Calculated properties

Crystal	Symmetry	Case	Functional	Remark	Result	observed
Gd2Ni	P63/mmc	-	r2SCAN	-	heat of formation -0.04 eV/atom	-
Al3InP2As2 on −1.6%-strained Si2Ge5Sn (cation first)	-	-	PBEsol	-	barrier strain magnitude 0.770 %	-
strained GaIn3As3P with ε = −1.8%	-	-	golden rule with model ε(q) on k·p from HSE with spin-orbit coupling, exact exchange interpolated by composition	-	log₁₀ Cn (direct Auger) -29.80 cm⁶/s; base-10 logarithm of the direct hole Auger coefficient -28.23 cm⁶/s	-
rhombohedral LaOF	-	-	r2SCAN+rVV10	-	calculated energy gap 4.62 eV	-
Ca6InAsO2	Fm-3m	-	r2SCAN	-	density 3.55 g/cc; atomisation energy per atom 4.12 eV/atom; total density of states (TDOS) at EF 0.01 per eV per atom	-
NiInGe	R-3m	(0001) surface	PET-MAD, on a structure that it relaxed and DFT didn't	-	E_ads(H) (MLIP relaxation and energy) -0.07 eV; CO adsorption energy from relaxation with a machine-learned potential -0.79 eV; hydrogen adsorption energy minus CO adsorption energy, relaxed and evaluated with a machine-learning interatomic potential 0.72 eV	-
AuSe	C2/m	-	r2SCAN+D4	-	calculated energy gap 0.05 eV	band gap 0.7 eV (β, bulk)
NaAs4O6I	P6/mmm	-	r2SCAN+rVV10	-	V/N 17.7 A^3/atom	-
Br–Si–(μ-O)–Si(NH)(O)–Br dimer configuration with +2% applied strain	-	-	r2SCAN ΔSCF with a full core hole	-	O 1s core-level shift -0.59 eV; Si 2p chemical shift for the right-hand atom 2.94 eV	-
NbC contact on −2%-strained GaN with a 10 ML AlN interlayer and In in channel plane 3	-	-	PBE	planes in order from the GaN	2DEG sheet density 17.7 10¹²/cm²; minimum buckling height of the nitride planes 0.61 Å; 2DEG depth 5.97 Å; subband splitting ΔE 1.12 eV	-
WIr	P4/mmm	(112) surface	PBE	-	work function φ 4.34 eV	-
CsRbBa2F6	Cmcm	-	r2SCAN	-	heat of formation -3.57 eV/atom	-
hemimorphite (Zn4Si2O7(OH)2·H2O)	-	-	r2SCAN	-	V/N 11.5 A^3/atom	volume 11.53 Å³/atom (diffraction)
Cd4SiTe6	Cc	-	r2SCAN+rVV10	-	V/N 32.3 A^3/atom	-
TaRh2B	Pnma	-	r2SCAN	-	heat of formation -0.58 eV/atom	-
K2Na2Mg3H10	I4/mmm	element: Na, temperature: 600, vacancies: 2	PET-MAD corrected by r2SCAN, by classical dynamics	an upper limit	log₁₀ D*(Na) (value or upper bound, 600 K, 2% Na vacancies, MD with a DFT-corrected MLIP) -5.82 cm²/s; log Na-ion conductivity (or upper bound) at 600 K with 2% Na vacancies -1.40 log₁₀ of S/cm	-
Ac2BiI2	P-3m1	-	rev-vdW-DF2	-	V/N 43.3 A^3/atom	-
Sr2NI	R-3m	-	r2SCAN+rVV10	-	heat of formation -1.35 eV/atom	-
Zn2P2S6	C2/m	-	r2SCAN+D4	-	heat of formation -0.53 eV/atom	-
brucite Mg(OH)2	P-3m1	-	r2SCAN	-	V/N 8.0 A^3/atom	volume 8.20 Å³/atom (diffraction)
Fe3AlC	R-3m	-	r2SCAN	-	heat of formation -0.03 eV/atom	-
BiCd2O2(PO4)	Cmc21	-	r2SCAN	-	density 6.94 g/cc; formation energy with respect to competing phases -21 meV per atom; atomisation energy per atom 4.29 eV/atom	-
CaRh2Si2	I4/mmm	(105) surface	r2SCAN	-	specific surface energy 1.47 J/m²	-
Rh2B	I4/mcm	-	PBE	-	total magnetic moment per atom 0.00 μB per atom	-
TlSn2O2Br	Cmcm	-	HSE06+D3	-	calculated energy gap 2.55 eV	-
zinc blende BP	F-43m	-	HSE06	-	calculated energy gap 1.96 eV	band gap 2.0 eV (zinc blende)
Y2S3	Pnma	phosphorus at the sulfur position (P_{S})	the study of a defect (r2SCAN+rVV10, against HSE06's band edges)	-	formation energy of the defect with the Fermi level at mid-gap, under growth conditions that favour it 0.82 eV	-
Si: silicon with 1 As added and 3 Si removed, in charge state −2, structure 96ac90	-	-	PBEsol	-	total energy change from the initial state -0.51 eV	-
GaAl3O6	Cm	(100) surface	r2SCAN	-	specific surface energy 0.82 J/m²	-
KMnO4	I-42m	-	r2SCAN	-	total magnetic moment per atom 0.00 μB per atom	-
LaAgO2	R-3m	-	r2SCAN	-	formation energy with respect to competing phases 23 meV per atom	-
LaRh4B4	P42/n	-	r2SCAN	-	density 8.56 g/cc; formation energy with respect to competing phases 19 meV per atom; atomisation energy per atom 6.26 eV/atom; total density of states (TDOS) at EF 0.28 per eV per atom	-